TiW6 [R-3m] by LDA -> density of states within about 0.4 eV of the Fermi energy 0.471 states/eV per atom
CaAl2Te4(100) slab [P4/nbm], 8.0 Å film by HSE06 -> ionization potential (IP) 6.25 eV
SnSeTe(100) slab [C2/m], 11.6 Å film by optB86b-vdW (remark: doubtful: the cell's symmetry or starting geometry may have kept it from a lower structure) -> work function Φ 5.01 eV
BaIn2O4 [Fd-3m] by PBEsol -> mean atomic volume 16.0 Å³ per atom [observed: BaIn2O4 (P21/c): volume = 14.68 Å³/atom (diffraction)]